wurtzite cadmium(II) telluride, under +1.2% shear between [11$\bar{2}$0] and [1$\bar{1}$00]
functional: DSH
calculated band gap: 1.67 eV
measured: CdTe (P63mc): band gap 1.47 eV (film, UV-Vis absorption)

V-Ta-Al compound V$_3$Ta$_2$Al [P4/mmm], in the unit cell of V$_3$W$_2$Al
functional: PBEsol
calculated band gap: 0.00 eV

rubidium magnesium gold telluride (RbMgAuTe$_2$) [I$\bar{4}$m2]
functional: HSE06
calculated band gap: 1.62 eV

RuPdAs [F-43m]
functional: MS1
calculated band gap: 0.00 eV

Sr$_2$Ag$_2$PtO$_2$Se$_2$ [I4/mmm]
functional: HSE06
remark: doubtful
calculated band gap: 0.55 eV

indium gold phosphide (In$_3$Au$_2$P$_5$) [P4/mmm], in the unit cell of In$_3$Ga$_2$P$_5$
functional: HSE06
calculated band gap: 0.00 eV

AlNb2Mo [P4/mmm]
functional: HSE06
calculated band gap: 0.00 eV

tungsten molybdenum chromium carbide (WMo$_2$CrC$_4$) [Amm2]
functional: SCAN
calculated band gap: 0.00 eV

Ga3AlBAs5 [R3m]
functional: r2SCANh
calculated band gap: 0.78 eV

niobium molybdenum selenide (Nb$_2$Mo$_3$Se$_{10}$) [Cm], biaxially strained by -3.6% in the (001) plane, cell otherwise fixed
functional: GFN1-xTB (tight binding)
remark: doubtful: it relaxed to a cell whose proportions differ from the given one's by over 8%
calculated band gap: 0.00 eV

TaW3Se8 [P-6m2]
functional: N12
calculated band gap: 0.00 eV

VTe (vanadium monotelluride) [Cmcm], under biaxial strain of -2% in the (001) plane
functional: HSE12s
calculated band gap: 0.88 eV

Ga$_7$AlN$_4$P$_4$ [P3m1]
functional: OFR2
calculated band gap: 0.00 eV

SrPb4O5 [C2/m]
functional: HSE06
calculated band gap: 1.24 eV

ZrV3Co4Ge4 [Pm]
functional: AM05
calculated band gap: 0.00 eV

L12 TiCo$_3$ [Pm$\bar{3}$m]
functional: r²SCAN
remark: doubtful
calculated band gap: 0.00 eV